Simulation summary

According to HSE06 hybrid DFT, VS in P63mc (spins up-up-down-down) has a magnetic moment of 0.00 μ_B/atom.

At the PET-OMAD-S (machine-learned potential) level, BeSnPSb in No. 9 (remark: without LO-TO splitting) shows a highest phonon wavenumber at q = 0 (without LO–TO splitting) of 590 cm^-1.

According to PET-OMat-S (machine-learned potential), FeCo3 in P63/mmc has an atomic volume of 11.0 Å³/atom.

Experimentally, unstrained VCo3 (P6/mmm) has a volume of 11.21 Å³/atom (diffraction). At the r2SCAN meta-GGA level, VCo3 in No. 194 (biaxially strained by -3% in the (10-10) plane) shows an atomic volume of 10.1 Å³/atom.